Within DFT (r2SCAN), orthorhombic HfZrV2Si4 (Pmm2) (P = 5 GPa) is found to have a volume of 15.1 Å³ per atom.
In the lab, unstrained Li2SrNb2O7 (I4/mmm) shows a volume of 11.76 Å³/atom (diffraction). Within DFT (PBEsol), Li2SrNb2O7 (I4/mmm) (+1% biaxial strain in the (001) plane) is found to have a volume of 11.8 Å³ per atom.
trigonal Y2GaAlN4 (P3m1) was studied in DFT (PBEsol), where its volume equals 14.3 Å³ per atom.
rhombohedral B4Ge (R-3m) was studied in MACE-MPA-0 (machine-learned potential), where its volume equals 9.6 Å³ per atom.